Within DFT-HSE06, B19 TiAu martensite is found to have a N(E) within ~0.4 eV of EF of 0.529 states/eV per atom, a spin polarization near EF of -4.59 % and a maximum local spin moment of 1.124 Bohr magnetons. When it is measured, the ordered moment is 0.15 μB (orthorhombic Pmma, for Ti, neutron diffraction).
Within TM, the (10-11) surface of Mo6Ni7 (space group R-3m) (12.1 Å film) is found to have a work function Φ of 4.50 eV.
A tellurium dopant on a lead site in tetragonal PbTiO3 (1 of 8 replaced) was studied in DFT-r2SCAN, where its calculated maximum gap around the Fermi energy equals 2.171 eV and its calculated E_gap (HOMO-LUMO) equals 0.000 eV.
Sr2Sc4S5O3 (space group Amm2) was studied in DFT-PBEsol, where its mean atomic volume equals 17.7 Å³/atom.
Within DFT-HSE06, a manganese dopant on an indium site (site 1 of 2) in InSb (space group Cmcm) (with 16.7% manganese) is found to have a N(E) within ~0.4 eV of EF of 0.298 states/eV per atom, a spin polarization near EF of 5.39 %, a total spin moment per cell of 4.801 Bohr magnetons and a maximum local spin moment of 4.739 Bohr magnetons.
Within TM, a film with its surfaces parallel to the (110) planes of K2Li2SnTe4 (roughly 9 angstroms thick, using the ordered phase's crystallographic axes, outermost tellurium atoms replaced by sulfur) is found to have an E_vac − E_VBM of 5.42 eV.
Within DFT-HSE06, the (1 0 0) facet of Ni2ZrGe2 (space group P4/nmm) (slab thickness = 5.7 Å) is found to have a work function Φ of 4.26 eV.
Within rev-vdW-DF2, neutral antisite palladium on the titanium sublattice in Ti6IrPd (space group Pm-3) (vs. pure elements, 32 atoms/cell) (remark: doubtful: it includes the strain energy of another functional's geometry) is found to have a defect formation energy of -0.82 eV.
Within DFT-PBEsol, the (0 1 0) facet of CsTlTeSe2 (space group C2/m) (slab thickness = 8.1 Å) is found to have an E_vac − E_VBM of 3.90 eV.
Within SevenNet-0 (machine-learned potential), the (11-20) facet of AgTlO2 (space group R-3m) (slab thickness = 12.0 Å) is found to have a γ_surf of 0.47 J/m².
Within DFT-r2SCAN, K2AgVSe4 (space group Fddd) is found to have a calculated bandgap energy of 1.23 eV.
Within DFT-r2SCAN, an antimony dopant on a bismuth site in Ag4SnBi (space group F-43m) (1 of 4 replaced) is found to have a N(E) within ~0.4 eV of EF of 0.325 states/eV per atom.
Bi substituting for Sb in Sn2Sb2Te5 (space group P-3m1) (1 in 8) was studied in MACE-MPA-0 (machine-learned potential) (remark: doubtful: it includes the strain energy of another functional's geometry), where its substitutional energy equals -0.29 eV.
Within DFT-HSE06, a neutral Rb vacancy in RbLiCrO4 (space group P31c) (42-atom cell) is found to have a calculated maximum gap around the Fermi energy of 3.985 eV, a calculated E_gap (HOMO-LUMO) of 0.000 eV, a total spin moment per cell of 1 Bohr magnetons and a maximum local spin moment of 0.110 Bohr magnetons.
The (10-11) facet of Co2Ni2Cu3 (space group R-3m) (slab thickness = 8.5 Å) was studied in DFT-r2SCAN, where its γ_surf equals 2.16 J/m².
Within MS2, the (0 0 1) facet of K2NaNbSe4 (space group I-42m) (slab thickness = 10.9 Å) is found to have an electron affinity of 3.74 eV.
MnAu7In2Sb2 (space group I4/mmm) was studied in DFT-r2SCAN (remark: not the ground state), where its N(E) within ~0.4 eV of EF equals 0.390 states/eV per atom, its spin polarization near EF equals -5.07 % and its maximum local spin moment equals 4.480 Bohr magnetons.
Within r2SCAN+rVV10, the (0 0 1) facet of beta-ZnMoO4 (slab thickness = 4.9 Å) is found to have a γ_surf of 0.78 J/m².
A silicon dopant on a germanium site in V6SnGe (space group Pm-3) (1 of 4 replaced) was studied in HISS, where its N(E) within ~0.4 eV of EF equals 0.758 states/eV per atom.
Within DFT-HSE06, a neutral vacancy on the rhodium sublattice in TaRhNi4 (space group F-43m) (24-atom supercell) is found to have a N(E) within ~0.4 eV of EF of 0.594 states/eV per atom.
Within LAK, TaTi2Mo5 (space group P4_2/mmc) is found to have a calculated bandgap energy of 0.00 eV.
Within GAM, K2Li2ThS4 (space group C2/m) (remark: doubtful: it includes the strain energy of another functional's geometry) is found to have a formation energy from the elements of -1.36 eV per atom.
Within DFT-PBEsol, a neutral hydrogen interstitial in La2WO6 (space group P2_1/c) (36-atom supercell) is found to have a calculated maximum gap around the Fermi energy of 3.038 eV and a calculated E_gap (HOMO-LUMO) of 0.020 eV.
The (110) surface of Ir4Rh4Ni (space group I4/mmm) (11.3 Å film) was studied in DFT (LDA) (remark: doubtful: it includes the strain energy of another functional's geometry), where its γ_surf equals 3.35 J/m².